{"compound": "Ba2Cu2CoO2S2", "space_group": "I4/mmm", "method": "PBEsol", "mean density of states in a window of roughly ±0.4 eV centred on E_F [states/eV per atom]": 0.423, "largest atomic spin magnetic moment [μ_B]": 1.809, "lab value": "ordered moment = 4.45 μB (for Co, powder neutron diffraction)"}
{"compound": "Ba₂Ir₃O₉", "space_group": "I23, #197", "system": "substitutional P on the O site (site 2 of 2), site fraction 1/18", "method": "PBEsol", "mean density of states in a window of roughly ±0.4 eV centred on E_F [states/eV per atom]": 0.486}